| compound | space group | system | theory | result | measured |
|---|---|---|---|---|---|
| Ca2Sn3O8 | C2/m | - | HSE06 | theoretical smallest direct gap 4.59 eV | - |
| Ba7Mg(O2)8 | Cm | NM calculation | PBE0 | theoretical smallest direct gap 5.09 eV; ρ 5.13 g/cm^3 | - |
| YTiSbO6 | P312 | - | HSE06 | theoretical smallest direct gap 4.78 eV | - |
| ScSbO4 | P2/c | - | r²SCAN | theoretical smallest direct gap 3.71 eV | - |
| Mg4Te3Se | P-43m | - | HSE06 | theoretical smallest direct gap 3.00 eV | - |
| Pb4SBr6 | Cm | - | HSE06 | theoretical smallest direct gap 3.01 eV | - |
| Zn3BeS4 | I-42m | - | HSE06 | theoretical smallest direct gap 4.06 eV | - |
| Ge4Te3Se | P2/c | - | HSE06 | theoretical smallest direct gap 0.67 eV; theoretical band-gap energy (incl. SOC) 0.55 eV | - |
| manganese hexacyanoosmate(II) | P-31m | - | HSE06 | theoretical smallest direct gap 4.33 eV | - |
| ferric titanate | P-1 | - | HSE06 | theoretical smallest direct gap 3.26 eV | Fe2TiO5 (alloy, Cmcm): smallest direct gap 2.16 eV (diffuse reflectance) |
| KLaZrO4 | P4/nmm | - | HSE06 | theoretical smallest direct gap 5.13 eV | - |
| chalcopyrite copper aluminum ditelluride | - | - | HSE06 | theoretical smallest direct gap 2.20 eV; theoretical band-gap energy (incl. SOC) 1.99 eV | band gap 2.06 eV, band gap 2.06 eV (approximate) |
| CdGaSbS | Pca2_1 | - | HSE06 | theoretical smallest direct gap 1.40 eV; theoretical band-gap energy (incl. SOC) 1.27 eV | - |
| Cd2GeSiAs4 | I-4 | - | HSE06 | theoretical smallest direct gap 1.01 eV | - |
| Rb2TeO3 | C2/m | - | HSE06 | theoretical smallest direct gap 4.93 eV | - |
| tellurium dioxide | P2_12_12_1 | - | HSE06 | theoretical smallest direct gap 4.41 eV; theoretical band-gap energy (incl. SOC) 4.13 eV | TeO2 (alpha-TeO2 (paratellurite), P41212): smallest direct gap 3.79 eV (powder, diffuse reflectance spectroscopy); TeO2 (amorphous): optical gap 3.44 eV |